| Formula | Space group | System | observed | Method | Remark | Result |
|---|---|---|---|---|---|---|
| Ni2Pt4PdMnFe4 | P4mm | - | - | r2SCAN meta-GGA | - | heat of formation -0.3 eV atom⁻¹ |
| MoCrV4 | Cmmm | - | - | DFT (PBEsol) | - | B0 223 GPa |
| Ta3VB4 | Pmm2 | - | - | MACE-MPA-0 (machine-learned potential) | - | volume 11 Å³ per atom |
| Al6Ag2CoRu | P3m1 | (10-10) in-plane biaxial strain of -3.6%, no out-of-plane cell relaxation | - | OFR2 | - | N(E) within ~0.2 eV of EF 0.337 states/eV per atom |
| TiGdO3 | P63/mmc | - | TiGdO3 (Pnma): saturation moment per atom 1.2 μB (single crystal, magnetometry) | DFT (PBEsol) | - | net spin moment 1.4 μB/atom |
| Al2In4N3P3 | P3m1 | - | - | PET-OMat-S (machine-learned potential) | - | volume 19 Å³ per atom |
| Y4Hf3Zr3O18 | Cm | at 2.5 GPa | - | r2SCAN meta-GGA | - | maximum first-shell O–neighbour separation r_max 2.377 Å; (V − V0)/V0 -1.398 % |
| IrCr7 | P4/mmm | constrained to the Co7Ir lattice | - | DFT (PBEsol) | - | N(E) within ~0.2 eV of EF 1.167 states/eV per atom |
| Ni4Pt4Mn | I4/mmm | - | - | r2SCAN meta-GGA | doubtful: it includes the strain energy of another functional's geometry | heat of formation -0.2 eV atom⁻¹ |
| In2Cu4TiSc | P4/mmm | P4/mmm site ordering, fraction of unlike pairs = 33% | - | SevenNet-l3i5 (machine-learned potential) | - | volume 16 Å³ per atom |
| NaLi2Ba3SbBi2 | Imm2 | - | - | SevenNet-l3i5 (machine-learned potential) | - | aggregate shear-wave velocity VS 1.460 km s⁻¹; Debye temperature derived from elastic moduli 148.8 K |
| HfSrBaS4 | Cmmm | - | - | rev-vdW-DF2 | - | total-energy difference E − E(ordered I4mm) 0.197 meV atom⁻¹ |